Simulation summary

Task: estimate the OFR2 result for sulfur on the oxygen site (S_O) (next to 2 Ta) in trigonal NaBa3Ta2O9 (P-3m1, no. 164) (1 in every 18 substituted).
Answer: density of states within about 0.4 eV of the Fermi level 0.582 states/eV per atom

Task: estimate the r2SCANh result for a neutral indium vacancy defect (Vac_In) (site 7 of 7) in trigonal ordered In0.875Ga0.125Se (P3m1, no. 156) (48-atom host supercell) (remark: doubtful: the step to a band edge, which was taken from another method's bands, may not hold here).
Answer: calculated gap between filled and empty levels 0.000 eV

Task: estimate the HSE12 result for the (11-20) face of hexagonal Sc2AsTe (P6_3/mmc, no. 194) (film thickness 7.8 Å).
Answer: work function 3.70 eV

Q: What does HSE06 give for the (11-20) face of hexagonal Hf4GeC2Bi (P-6m2, no. 187) (film thickness 6.7 Å)?
A: The density of states within about 0.2 eV of the Fermi level is 0.337 states/eV per atom.

Task: estimate the HSE06 result for bismuth on the arsenic site (Bi_As) (next to 3 Ga and 1 In) in orthorhombic ordered In0.5Ga0.5As (Pmm2, no. 25) (1 in every 12 substituted).
Answer: substitution energy 0.99 eV

Task: estimate the PBEsol result for vanadium on the zirconium site in tetragonal Zr2Ag3 (I4/mmm, no. 139) (1 in every 10 substituted).
Answer: substitution energy 1.34 eV

Q: What does rev-vdW-DF2 give for rhombohedral ordered Hf0.75Zr0.25S2 (R-3m, no. 166)?
A: The energy of mixing from HfS2 and ZrS2 in the R-3m structure is 0.591 meV/atom.

Q: What does HSE06 give for the (001) surface of Ba2MgO3 (C2/c) (6.2 Å film)?
A: The calculated band gap is 3.63 eV.

Task: estimate the r²SCAN result for tetragonal Cu3AlTe4 (I-42m, no. 121).
Answer: volume 26.2 Å³/atom

Task: estimate the r²SCAN result for the (100) surface of YCo2Ge2 (I4/mmm) (7.8 Å film).
Answer: mean distance to the nearest neighbour 2.407 Å, distance between the film's outermost nuclei 6.409 Å and shortest distance between two atoms 2.248 Å

Q: What does r²SCAN give for Ti3Cu2Ga (P4/mmm)?
A: The calculated band gap is 0.00 eV.

Task: estimate the HSE06 result for the (10-11) face of rhombohedral Cu6Zn (R-3, no. 148) (film thickness 12.7 Å).
Answer: density of states within about 0.2 eV of the Fermi level 0.229 states/eV per atom

Task: estimate the MS0 result for a neutral magnesium vacancy defect (Vac_Mg) in cubic Mg6NiO8 (Fm-3m, no. 225) (30-atom host supercell).
Answer: net spin moment of the cell 2 μB and largest spin moment on one atom 0.332 μB

Q: What does r²SCAN give for the (010) face of monoclinic MgBe2Se3 (Cc, no. 9) (film thickness 17.3 Å)?
A: The surface energy is 0.52 J/m2.

Q: What does r2SCAN+D3(BJ) give for monoclinic ScBi2SbTe6 (Pm, no. 6)?
A: The lattice constant a is 7.476 Å, the lattice constant b is 4.280 Å and the lattice constant c is 10.73 Å.

Q: What does r²SCAN give for trigonal CaZnIn (P31m, no. 157)?
A: The lattice constant a is 7.407 Å and the lattice constant c is 4.537 Å.

Q: What does r²SCAN give for As substituting for O in Mg2SiO4 (Fd-3m) (1 in 16)?
A: The net spin moment of the cell is 1 μB and the largest spin moment on one atom is 0.344 μB.

Q: What does OFR2 give for tetragonal Ti5Pt4Pd (P4/mmm, no. 123)?
A: The density of states within about 0.2 eV of the Fermi level is 1.067 states/eV per atom.

Task: estimate the r²SCAN result for Zn substituting for Ga in Ga4P3As (I-42m) (6.25% Zn).
Answer: lattice constant a 5.485 Å, lattice constant c 11.06 Å, mean distance from the doped site to its 4 nearest neighbours 2.374 Å and change in volume per atom -0.221 %

Q: What does PBEsol give for a neutral germanium vacancy defect (Vac_Ge) (next to 2 Ge and 2 Sn) in tetragonal ordered Sn0.4Ge0.6 (I4_1, no. 80) (30-atom host supercell, Sn-rich regime)?
A: The defect formation energy is 1.42 eV.

Task: estimate the HSE06 result for sulfur on the oxygen site (S_O) in ferroelectric LiTaO3 (R3c, no. 161) (1 in every 24 substituted).
Answer: substitution energy 4.44 eV

Q: What does HSE06 give for a neutral Sc vacancy in ScBi3S6 (P21/m) (40-atom cell, from the pure elements) (remark: doubtful: it includes the strain energy of another functional's geometry)?
A: The defect formation energy is 8.10 eV.

Q: What does r²SCAN give for chlorine on the selenium site (Cl_Se) (next to 1 Sn and 2 W) in a sheet of W2SnS4Se2 (16.7% Cl doping) (remark: doubtful: the result may have an error that comes from the set-up or the analysis)?
A: The mean distance from the doped site to its 3 nearest neighbours is 2.669 Å.

Task: estimate the r2SCAN+D3(BJ) result for antimony on the sulfur site (Sb_S) in trigonal TaSnS2Se2 (P-3m1, no. 164) (1 in every 8 substituted).
Answer: lattice constant a 3.594 Å, lattice constant c 12.34 Å, mean distance from the doped site to its 3 nearest neighbours 2.842 Å and change in volume per atom 2.545 %

Q: What does B3PW91 give for monoclinic Cu4Al2InBS8 (C2, no. 5)?
A: The median energy of the optical transitions is 7.585 eV.

Q: What does v2-sregTM give for the (001) surface of Pd6Al5 (Immm) (19.3 Å film)?
A: The work function is 4.79 eV.

Task: estimate the r²SCAN result for Zn substituting for Ni in Ni4CuIn (F-43m) (1 in 16) (remark: not the ground state; doubtful).
Answer: lattice constant a 6.690 Å, mean distance from the doped site to its 6 nearest neighbours 2.362 Å and change in volume per atom 1.211 %

Task: estimate the PBEsol result for tetragonal Rb2ZrCl6 (I4/m, no. 87).
Answer: volume 28.9 Å³/atom
Experimentally, Rb2ZrCl6 (Fm-3m) has a volume of 29.29 Å³/atom (diffraction).

Q: What does HSEsol give for a neutral B-on-Mn antisite in TaMnB4 (P6/mmm) (48-atom cell)?
A: The density of states within about 0.4 eV of the Fermi level is 0.194 states/eV per atom, the spin polarisation near the Fermi level is 0.94 % and the largest spin moment on one atom is 3.574 μB.

Q: What does HSE06 give for a (001) film of ThN (about 13 Å thick, with Sc for the outermost Th)?
A: The work function is 2.44 eV.

Q: What does MACE-MPA-0 (machine-learned potential) give for Zr4N5 (I4/m)?
A: The shear modulus (Hill average) is 110.5 GPa, the Young's modulus (Hill average) is 275.7 GPa, the elastic constant C11 is 301.5 GPa, the elastic constant C12 is 53.19 GPa, the elastic constant C13 is 152.5 GPa and the elastic constant C33 is 386.3 GPa.

Q: What does r²SCAN give for the (11-20) face of rhombohedral CuGeAsS (R3m, no. 160) (film thickness 3.8 Å)?
A: The calculated band gap is 1.24 eV.